[r²SCAN+rVV10] HfSiO4 (P-6m2), -4.5% biaxial strain in the (0001) plane: mean atomic volume = 21.9 Å^3/atom [measured: unstrained HfSiO4 (I41/amd): volume 10.73 Å³/atom (diffraction)]
[SevenNet-0+D3(BJ) (machine-learned potential)] yttrium gallium aluminum oxide (Y2GaAlO6) (R3): mean atomic volume = 10.8 Å^3/atom
[MACE-MPA-0 (machine-learned potential)] lutetium yttrium aluminum oxide (LuYAl2O6) (R32), at 6 gigapascals: mean atomic volume = 9.9 Å^3/atom
[PBEsol] C15 LaPt2 (Fd-3m): mean atomic volume = 19.4 Å^3/atom [measured: volume 19.43 Å³/atom (diffraction)]